Calculated properties

Calculations on 1T-TaSe$_2$ (#164) (-2.25% biaxial strain in the (0001) plane, other dimensions held) with DFT (LDA) (remark: without LO-TO splitting) yield an ω$_{max}$(Γ) of 280 cm-1.
With DFT (LDA), we obtain for Ga$_3$Al$_2$N$_4$As (#160) a volume per atom of 13 Å^3/atom.
With DFT (LDA), we obtain for Al$_2$AsP (#115) a cell length a of 3.913 Å, a c-axis length of 5.530 Å, a crystal density of 3.135 g/cm^3, a ⟨d$_{NN}$⟩ of 2.382 Å, a minimum first-shell coordination distance d$_{min}$ of P of 2.369 Å and a longest P–neighbour distance in the first coordination sphere of 2.369 Å.
Calculations on LuInGa$_2$O$_6$ (#164) with DFT-PBEsol yield a formation energy of -2.3 eV per atom.
With rSCAN, we obtain for CaO a G$_{Hill}$ of 82.10 GPa, a polycrystalline Young's modulus (Hill) of 200.2 GPa, an elastic constant C$_{11}$ of 240.0 GPa, an elastic constant C$_{12}$ of 58.10 GPa and an elastic constant C$_{44}$ of 76.68 GPa. When it is measured, the shear modulus is 74 GPa (single crystal, 273 K), the Young's modulus is 181 GPa (polycrystal, 273 K), the C11 is 223 GPa (NaCl type, single crystal, 298 K, adiabatic), the C12 is 59 GPa (NaCl type, single crystal, 298 K) and the C44 is 80 GPa (Brillouin scattering).
With HSE06@PBE, we obtain for CuAu-I GaAlAs$_2$ (-1% uniaxial strain along [001]) a computed energy gap of 1.8 eV.
With PET-MAD-S 1.6 (machine-learned potential), we obtain for Ta$_2$NbCN$_2$ (#38) a formation energy of -1.0 eV per atom.
With DFT-PBEsol, we obtain for Zn$_7$S$_4$Se$_3$ (#160) (+2.4% biaxial strain in the (0001) plane, other dimensions held) a strain energy per atom of 11.50 meV atom⁻¹ and a mean in-plane stress σ$_∥$ (positive = tensile) of 3.742 GPa.
With DFT-PBEsol, we obtain for B2 TiRu (Pm-3m) (+3% uniaxial strain along [001]) (remark: without LO-TO splitting) an ω$_{max}$(Γ) of 222 cm-1.
With DFT (r2SCAN), we obtain for HfNbN$_2$ (#12) a mean bond length between the Nb site and its 6 nearest neighbours of 2.286 Å.
Calculations on Ru2Ni6GeSi3 (Pm) with SevenNet-l3i5 (machine-learned potential) yield a volume per atom of 12 Å^3/atom.
With DFT-PBE, we obtain for AgCuSn (#107) (at 16 GPa) a DOS within ~0.2 eV of E$_F$ of 0.241 states/eV per atom and a Fermi velocity averaged over the Fermi surface of 10.93 10⁵ m/s.
With r2SCAN+rVV10, we obtain for Al$_3$B$_5$Sb$_8$ (#156) a DOS within ~0.4 eV of E$_F$ of 0.349 states/eV per atom.
With PBE0@PBE, we obtain for a sheet of Sb2STe2 (remark: doubtful) an electron affinity χ of 4.4 eV.
With PBE0, we obtain for Cu6SnMoS8 (Pm) a computed min. direct gap of 1.778 eV.
Calculations on half-Heusler LuNiBi with PET-OMat-S+D3(BJ) (machine-learned potential) yield a formation energy of -0.7 eV per atom.
Calculations on RuIr$_3$Ni$_2$Si$_3$ (#156) (-2% uniaxial strain along [0001]) with DFT (r2SCAN) yield a DOS within ~0.2 eV of E$_F$ of 0.654 states/eV per atom.
Calculations on GeSi5 (I-4m2) with DFT-PBE yield a volume per atom of 21 Å^3/atom.
With MACE-MPA-0 (machine-learned potential), we obtain for NbMoN$_2$ (#187) (at 2.5 GPa) (remark: without LO-TO splitting) an ω$_{max}$(Γ) of 558 cm-1.
Calculations on Y$_2$BiP$_3$ (#187) with PET-MAD-S 1.6 (machine-learned potential) yield an elastic constant C$_{44}$ of 37.44 GPa.
With PBE+D3(BJ), we obtain for TaWSe$_4$ (#59) (-1% uniaxial strain along [001]) a longest Se–neighbour distance in the first coordination sphere of 2.586 Å and a strain averaged over the two transverse directions of 0.181 %.
With DFT-PBE, we obtain for Al a DOS within ~0.2 eV of E$_F$ of 0.403 states/eV per atom, a G$_{Hill}$ of 28.21 GPa, a polycrystalline Young's modulus (Hill) of 75.68 GPa, an isotropic Poisson ratio (VRH) of 0.342, a longitudinal wave velocity of the polycrystalline aggregate of 6.552 km s⁻¹ and a v$_t$ (polycrystal) of 3.215 km s⁻¹. When it is measured, the shear modulus is 26 GPa (typical value), the Young's modulus is 70.3 GPa (99% purity), the Poisson's ratio is 0.34 (face-centered cubic), the longitudinal speed of sound is 6400 m/s (298 K) and the transverse speed of sound is 3.04 km/s (298 K).
With DFT-PBEsol, we obtain for GaAl2PAs2 (P3m1) (+1.5% uniaxial strain along [0001]) a computed min. direct gap of 1.107 eV.
With DFT (LDA), we obtain for SnS2 (P63/mmc) a computed energy gap of 0.0 eV. Experiment gives SnS2 (P-3m1) a band gap of 2.1 eV (n-type).
With PBE+D3(BJ), we obtain for In$_3$GaTeSe$_3$ (#156) (-1.2% biaxial strain in the (0001) plane) a computed min. direct gap of 0.478 eV.
Calculations on Sb$_2$GeO$_5$ (#36) with DFT-PBEsol yield a longest O–neighbour distance in the first coordination sphere of 2.300 Å.
With DFT-PBEsol, we obtain for WReSe$_4$ (#187) (at 1 GPa) a computed energy gap of 0.0 eV.
Calculations on B$_4$P$_2$AsSb (#8) with GFN1-xTB (tight binding) yield a Debye temperature derived from elastic moduli of 689.1 K.
With DFT-PBEsol, we obtain for SnGeO$_4$ (#88) a computed energy gap of 1.2 eV.
With DFT-PBE, we obtain for Ga$_2$AlP$_3$ (#36) (Cmc21 order with 56% unlike pairs) an energy difference ΔE with respect to the Cmc21 arrangement having 44% dissimilar-atom pairs of 0.479 meV atom⁻¹.
With DFT-PBEsol, we obtain for Li$_8$GeO$_6$ (#185) (+0.5% uniaxial strain along [1-100]) a volume per atom of 9 Å^3/atom. In the lab, unstrained Li8GeO6 (P63cm) shows a volume of 9.37 Å³/atom (diffraction).
Calculations on L12 TaCo$_3$ (at 1.5 GPa) with DFT-PBEsol yield a computed energy gap of 0.0 eV.